Computed values

- PtS [P6₂22]: HSE06 calculated band gap 0.45 eV [experimental value: PtS (tetragonal, B17, P42/mmc): optical gap 0.8 eV (polycrystal)]
- ZnSi₂CN₂ [I4̄m2]: r²SCAN calculated band gap 2.52 eV
- HgBe₅I₁₂ [C2]: DD-RSH-CAM with spin-orbit coupling calculated band gap 4.41 eV
- MgTa₂Se₄ [Pnnm]: HSE06 calculated band gap 0.76 eV
- ZnB₂O₄ [I4̄]: DD-r2SCANH with spin-orbit coupling calculated band gap 8.84 eV
- CaZr₄As₅ [R3̄m]: r²SCAN calculated band gap 0.00 eV
- Ag₆PbSnGe₆Si₂P₁₂ [Cm]: HSE06 calculated band gap 0.72 eV
- IrB [P6₃mc]: HSE06 calculated band gap 0.00 eV
- BaSrRuH₆ [F4̄3m]: HSE06 calculated band gap 3.39 eV
- In₆ReO₁₂ [R3̄]: HSE06 calculated band gap 1.27 eV
- MgCd₂Sb₂ [I4₁/acd]: HSE06 calculated band gap 0.78 eV
- orthoferrite SmFeO₃: r2SCAN+U (remark: 4f levels left out) calculated band gap 2.67 eV [experimental value: optical gap 2.06 eV]
- AgCuAl₂S₄ [I4̄2m]: HSE06 calculated band gap 2.60 eV
- BaPt(CN)₄ [P4/mcc]: HSE06 calculated band gap 3.54 eV
- realgar (As4S4) [P21/c]: HSE06 calculated band gap 2.55 eV [experimental value: band gap 2.4 eV (single crystal, photoconductivity threshold)]
- ordered Hf₀.₈₇₅Zr₀.₁₂₅O₂ [P1̄]: HSE06 calculated band gap 5.59 eV
- Tl2PdSe2 [Pm-3m]: HSE06 calculated band gap 0.23 eV
- Cs3AgZnGaSb3 [P21/m], no spin: HSE06+D3 calculated band gap 0.97 eV
- TeO2 [P3221]: r²SCAN calculated band gap 2.98 eV [experimental value: TeO2 (amorphous): optical gap 3.37 eV]
- Na2S3 [C2/c]: r2SCAN+rVV10 calculated band gap 1.22 eV
- CdTe3 [C2/c]: HSE06 calculated band gap 0.43 eV
- V₅Si₃ [I4/mcm]: r²SCAN calculated band gap 0.00 eV [experimental value: band gap 0 eV (metallic, no gap)]
- BaInSbF [P4/nmm]: r2SCAN+rVV10 calculated band gap 0.00 eV
- (SF₃)(BF₄) [Pnma]: HSE06+D3 calculated band gap 7.62 eV
- MoBO₃ [R3̄c]: HSE06 calculated band gap 3.09 eV
- greenockite (CdS): HSE06 calculated band gap 2.23 eV [experimental value: band gap 2.53 eV (298 K)]
- LiMg₅Sn₅VN₁₂ [Pc]: r²SCAN calculated band gap 1.98 eV
- TlBi₂ [P6/mmm]: GGA-PBEsol calculated band gap 0.00 eV [experimental value: band gap 0 eV (a metal, no gap)]
- Y₂ThSi₁₂O₄ [R3̄m]: HSE06 calculated band gap 1.29 eV
- PdSi₄O₉N₂ [P1̄]: HSE06 calculated band gap 3.67 eV
- Cs₂Cd₄ZnSnSe₈ [C2/c]: HSE06 calculated band gap 1.89 eV
- Li₃Ti₃VPt₄In₄ [R3m]: HSE06 calculated band gap 0.66 eV